compound & space group & case & method & remark & result & lab value \\
\hline
As$_2$ZrO$_5$ & #36 & - & r²SCAN+D3(BJ) & doubtful: it includes the strain energy of another functional's geometry & E$_{form}$ -2.11 eV atom⁻¹ & - \\
Mg$_3$Cd$_3$S$_4$Te$_2$ & #156 & - & PBEsol+D3(BJ) & - & calculated VBM–CBM gap 0.54 eV & - \\
LaGe$_5$ & #71 & +0.75% biaxial strain in the (100) plane & r2SCAN meta-GGA & - & lattice constant a 3.962 Å; length of lattice vector b 6.380 Å; length of lattice vector c 10.15 Å; mass density 6.497 g/cc; ⟨d$_{NN}$⟩ 2.697 Å; minimum distance from La to its nearest neighbors 3.190 Å & LaGe5 (Immm): a = 4.029, b = 6.307, c = 9.978 Å (single crystal, single-crystal X-ray diffraction, on the paper's own axes) \\
chalcopyrite ZnGeP2 & I-42d & +3.38% shear strain between [100] and [001] & DFT (PBEsol) & doubtful & mean high-frequency relative permittivity 12.36; long-wavelength index of refraction (isotropic average) 3.515 & unstrained ZnGeP2 (chalcopyrite, I-42d): electronic permittivity = 10.07, refractive index = 3.09 \\
BaTe$_3$ & #113 & - & DFT (PBEsol) & - & E$_{form}$ -0.92 eV atom⁻¹ & - \\
Al$_4$AgNiIr$_2$ & #65 & - & DFT (PBEsol) & - & DOS within ~0.2 eV of E$_F$ 0.317 states/eV per atom; G$_{VRH}$ 66.75 GPa; aggregate Young's modulus Y (VRH) 178.2 GPa; Poisson's ratio (Hill) 0.335; polycrystalline P-wave velocity 5.163 km s⁻¹; polycrystalline transverse sound velocity 2.572 km s⁻¹ & - \\
Cd$_3$PBr$_2$Cl & #6 & - & DFT (PBEsol) & - & bulk elastic modulus 16 GPa & - \\
triclinic MnC2N2S2 & P-1 & - & HSE06 hybrid DFT & - & net magnetic moment μ 0.00 Bohr magnetons per atom & - \\
Ti$_2$HfSiC$_4$ & #156 & - & r²SCAN50 & - & calculated minimum direct band gap 3.782 eV & - \\
InLaSe$_2$ & #166 & - & DFT (PBEsol) & - & c$_{13}$ 29.12 GPa; c$_{33}$ 61.37 GPa; c$_{44}$ 24.97 GPa; Poisson's ratio (Hill) 0.281; polycrystalline P-wave velocity 3.386 km s⁻¹; polycrystalline transverse sound velocity 1.868 km s⁻¹ & - \\
BiAlScLiO$_6$ & #146 & +1.5% uniaxial strain along [1-100] & DFT (PBEsol) & - & strain energy 1.349 meV atom⁻¹; applied uniaxial stress (σ > 0 for tension) 2.611 GPa & - \\
vacancy-ordered double perovskite SnCs$_2$Br$_6$ & #225 & - & WC & - & calculated VBM–CBM gap 1.36 eV & - \\
SnIn$_2$Rh$_2$ & #164 & +1.5% biaxial strain in the (0001) plane & r2SCAN meta-GGA & - & strain perpendicular to the (0001) plane -1.050 % & - \\
In$_2$LaNaCl$_6$ & #146 & - & DFT (PBEsol) & doubtful: two programs disagree under PBEsol & electron band mass 9.33 m_0 & - \\
SnAg$_2$Ba$_2$As & #187 & - & HSE06 hybrid DFT & doubtful: it includes the strain energy of another functional's geometry & E$_{form}$ -0.70 eV atom⁻¹ & - \\
Ru5RhAl6 & P4/mmm & - & DFT (PBEsol) & - & minimum optical phonon frequency ω$_{min}$ at the Γ point (imaginary modes negative) 72.79 cm-1; ρ$_{ab}$ (phonon-limited, 300 K) 7.917 μΩ-cm; ρ$_c$ (phonon-limited, 300 K) 12.78 μΩ-cm; λ$_e$-ph 0.328; electron mean free path at 300 K 8.970 nm & - \\
Ga2AsSb & P3m1 & -1.2% uniaxial strain along [11-20] & r2SCAN meta-GGA & without LO-TO splitting & highest optical phonon frequency at Γ 257 cm-1 & - \\
Ti$_2$Hf$_2$CN$_3$ & #99 & - & r2SCAN meta-GGA & - & E$_{form}$ -1.73 eV atom⁻¹ & - \\
IrLaSr & #156 & - & DFT (PBEsol) & - & DOS within ~0.2 eV of E$_F$ 0.463 states/eV per atom; G$_{VRH}$ 10.10 GPa; aggregate Young's modulus Y (VRH) 26.85 GPa; c$_{11}$ 58.62 GPa; c$_{12}$ 22.53 GPa; c$_{13}$ 15.49 GPa & - \\
Sn$_2$Ge$_3$SeTe$_4$ & #160 & - & rVV10 & - & hole eff. mass (directional harmonic avg.) 0.355 m_0 & - \\
Mg$_2$CdS$_3$ & #9 & - & r2SCAN meta-GGA & - & mean separation ⟨d⟩ between magnesium and its 4 closest neighbors 2.450 Å & - \\
Ru$_2$TbB$_2$ & #139 & -1.5% uniaxial strain along [110] & r2SCAN meta-GGA & - & minimum optical phonon frequency ω$_{min}$ at the Γ point (imaginary modes negative) 94.20 cm-1 & - \\
NbCsOBrCl$_3$ & #1 & - & PET-OMAD-S (machine-learned potential) & without LO-TO splitting & highest optical phonon frequency at Γ 718 cm-1 & - \\
SnCeO$_4$ & #123 & -1.5% biaxial strain in the (001) plane & HSE06 hybrid DFT & - & calculated minimum direct band gap 2.711 eV; strain energy 8.615 meV atom⁻¹; average in-plane stress (tensile positive) -7.821 GPa & - \\